Computed values

HSE06 hybrid DFT predicts that rock-salt MgS (Fm-3m) has a net magnetic moment of 0.00 μB per atom. r2SCAN+U predicts that LuWO4 (P2/c) has a shear modulus of 75 GPa and a Young's modulus of 198 GPa. an optimally tuned hybrid (PBE-based, with a spin-orbit correction) gives RbCu2PaS4 (C2/m, no. 12) a calculated excess of the least direct gap over the band gap, by the optimally tuned hybrid of 0.24 eV. r2SCAN meta-GGA gives Ni9Ir2Zn (P-3m1, no. 164) a density of 11.80 g/cm³, an energy above competing phases of 15 meV/atom, a cohesive energy of 4.83 eV/atom and a states at Fermi level of 1.06 per eV per atom. HSE06 hybrid DFT predicts that boron nitride (BN) (P63mc, no. 186) has a calculated least direct gap of 9.17 eV, a density of 3.54 g/cm³ and an energy above competing phases of 49 meV/atom. Experimentally, BN (hexagonal (layered), P63/mmc) has a smallest direct gap of 6.42 eV (film, 300 K, photocurrent excitation spectroscopy). Experimentally, BN (phase not stated) has a density of 2.25 g/cm³ (300 K). r2SCAN+rVV10 predicts that CsAg2VSeS3 (Pna21, no. 33) has a volume of 26.9 Å³ per atom. r2SCAN+U+rVV10 gives Mn2Si4O11 (P-1, no. 2) a bulk modulus of 66 GPa. HSE06+D3 gives Ag2HgI4 (P2/m) a volume of 33.9 Å³ per atom. Measurements on Ag2HgI4 (I-4) find a volume of 36.01 Å³/atom (diffraction). r2SCAN meta-GGA gives Hf4Ge4Si4H (Cm, no. 8) (no spin) a density of 8.96 g/cm³, a cohesive energy of 5.14 eV/atom and a states at Fermi level of 0.287 per eV per atom. DD-r2SCANH with spin-orbit coupling predicts that Y2Mo3O12 (C2/c) has a calculated band gap of 5.62 eV. Measurements on Y2Mo3O12 (phase not stated) find an optical gap of 4.1 eV (undoped, sol-gel sample, absorbs water, optical absorption). r2SCAN meta-GGA predicts that CsNa2Ba2H5Cl2 (I4/mmm, no. 139) has a density of 3.47 g/cm³, an energy above competing phases of 17 meV/atom and a cohesive energy of 2.85 eV/atom. r2SCAN+rVV10 gives Li7VAs4 (C2/c, no. 15) a bulk modulus of 41 GPa. r2SCAN meta-GGA gives Pa2Sc6C7 (Fm-3m, no. 225) a bulk modulus of 149 GPa. r2SCAN+rVV10 gives SbP9 (P21/m, no. 11) a density of 2.89 g/cm³, an energy above competing phases of 15 meV/atom and a cohesive energy of 3.47 eV/atom. r2SCAN meta-GGA predicts that Mg3Be12Al2N12 (P-31m) has a net magnetic moment of 0.00 μB per atom. r2SCAN+U gives Al3VO6 (Pc, no. 7) a volume of 8.9 Å³ per atom. r2SCAN meta-GGA predicts that Mo2SiSe2S4 (P21/c) has a volume of 23.9 Å³ per atom. r2SCAN meta-GGA predicts that TaNb2O6 (P42/mnm) has an energy above competing phases of 37 meV/atom and a states at Fermi level of 0.24 per eV per atom. r2SCAN meta-GGA predicts that Fe2GaSb (P-6m2, no. 187) has a largest atomic moment of 2.69 μB, a magnetisation of 0.00 T, a size of the spin polarisation at Fermi level of 0.00 % and a lead of parallel spins over the best other order of -57 meV per magnetic atom. r2SCAN meta-GGA gives Y2Ir (Pnnm, no. 58) a bulk modulus of 59 GPa. r2SCAN meta-GGA gives CuMg(SO4)F (P-1) a formation energy of -1.90 eV per atom. G0W0@r2SCAN predicts that DyO(NO3) (Aem2, no. 39) (remark: 4f levels left out) has a calculated band gap by G0W0 of 5.93 eV. r2SCAN meta-GGA predicts that K2NaInSb2 (Ibam, no. 72) has a calculated band gap of 0.89 eV. r2SCAN+rVV10 gives the (100) face of Cu2TeSe2 (C2, no. 5) (remark: perhaps lowered by a distortion) a surface energy of 0.45 J/m². r2SCAN meta-GGA predicts that the (105) face of Ag3Hg2Zn2 (I4/mmm, no. 139) has a surface energy of 0.73 J/m². r2SCAN meta-GGA gives Zr4W3Re5 (Pm, no. 6) a density of 14.36 g/cm³, an energy above competing phases of -2 meV/atom, a cohesive energy of 7.36 eV/atom and a states at Fermi level of 0.72 per eV per atom. r2SCAN meta-GGA predicts that Ru2TaSi (Fm-3m) has a formation energy of -0.52 eV per atom. r2SCAN meta-GGA predicts that dipotassium cyanurate (K2C3O3N3H) (Cmcm, no. 63) has a density of 2.30 g/cm³, an energy above competing phases of -22 meV/atom and a cohesive energy of 5.17 eV/atom. the study of a defect (r2SCAN, against HSE06's band edges, with one trapped carrier's self-interaction removed) gives Cu on Ba's site in Ba2ZnS3 (Pnma) a defect's formation energy in mid-gap, under the growth that favours it of 1.35 eV. r2SCAN+rVV10 gives the (001) face of PdPtSe2 (P42/m, no. 84) a work function of 5.16 eV. HSE06 hybrid DFT predicts that SiO2 (P212121) has a calculated least direct gap of 7.50 eV. In experiments on SiO2 (P42/mnm), the optical gap is 8.75 eV (single crystal, 290 K, optical absorption threshold). HSE06 hybrid DFT gives NaCu3Hf2O6 (C2/m, no. 12) a formation energy of -2.22 eV per atom.